Task: estimate the PBEsol+D3(BJ) result for AsI3 (#148) (uniaxial [1-100] strain of +0.8%).
Answer: computed direct gap E_g,dir 2.137 eV

Q: What does rev-vdW-DF2 give for SnBr4 (P21/c) (at 4 GPa)?
A: The directional harmonic mean hole mass ⟨1/m_h*⟩⁻¹ is 0.729 mₑ.

Q: What does MACE-MPA-0 (machine-learned potential) give for Sc6MgCdC2 (#225) (+3% biaxial strain parallel to (001))?
A: The elastic strain energy is 16.09 meV per atom and the mean in-plane stress (negative in compression) is 4.254 GPa.

Q: What does GLLB-SC give for orthorhombic perovskite BaPbO3 (uniaxial [100] strain of -0.5%) (remark: doubtful)?
A: The directional harmonic mean hole mass ⟨1/m_h*⟩⁻¹ is 0.672 mₑ.

Task: estimate the PBE+D3(BJ) result for CuSnO2 (#99) (keeping the CdSnO2 lattice).
Answer: average DOS within approximately ±0.2 eV of the Fermi level 0.557 states/eV per atom and mean carrier speed at the Fermi energy 2.596 10⁵ m/s

Task: estimate the LDA result for Ni3GaBi (#187).
Answer: E_form 0.13 eV/atom

Task: estimate the PBE+D3(BJ) result for VZr3SSe7 (P3m1).
Answer: E_form -1.18 eV/atom

Task: estimate the PBEsol result for Sc2InGaO6 (#187).
Answer: lattice parameter along the a axis 3.402 Å, cell parameter along the c axis 11.87 Å, crystallographic density D_x 5.173 g/cm³, avg. NN distance r_NN 2.028 Å, shortest center-to-vertex distance in the O coordination polyhedron 1.910 Å and maximum first-shell O–neighbour separation r_max 2.182 Å

Q: What does MACE-MPA-0+D3(BJ) (machine-learned potential) give for ZnCdSn2O6 (Cm)?
A: The E_form is -1.64 eV/atom.

Task: estimate the PET-OMat-S (machine-learned potential) result for In2Si2O7 (#12).
Answer: mean atomic volume 12.4 Å3/atom
In the lab, it shows a volume of 11.89 Å³/atom (300 K, diffraction).

Q: What does PBE give for Co3NiSi8 (#65) (uniaxial [100] strain of +1.5%)?
A: The lattice parameter along the a axis is 7.698 Å, the lattice parameter b is 10.65 Å, the cell parameter along the c axis is 3.797 Å, the crystallographic density D_x is 4.910 g/cm³, the avg. NN distance r_NN is 2.320 Å and the shortest center-to-vertex distance in the Co coordination polyhedron is 2.317 Å.

Task: estimate the PET-MAD-S 1.6 (machine-learned potential) result for Nb2S5 (#65).
Answer: lowest optical-branch frequency at the BZ center (negative for an imaginary mode) -237.0 cm⁻¹

Task: estimate the WC result for MnZn (#221) (-1% biaxial strain parallel to (110)).
Answer: mean atomic volume 12.5 Å3/atom
Experiment gives unstrained MnZn (Pm-3m) a volume of 14.47 Å³/atom (diffraction).

Task: estimate the PET-MAD-S 1.6+D3(BJ) (machine-learned potential) result for vacancy-ordered double perovskite Cs2TeCl6 (Fm-3m).
Answer: mean atomic volume 31.3 Å3/atom
In experiments on it, the volume is 31.69 Å³/atom (diffraction).

Q: What does PBE give for a nanosheet of TaS2 (-2% equibiaxial in-plane strain)?
A: The average DOS within approximately ±0.2 eV of the Fermi level is 0.734 states/eV per atom, the elastic strain energy is 13.76 meV per atom and the average in-plane stress σ_2D (+ tensile, − compressive) is -3.443 N/m.

Task: estimate the PBE result for Sr2TiSnO6 (#123).
Answer: mean atomic volume 13.0 Å3/atom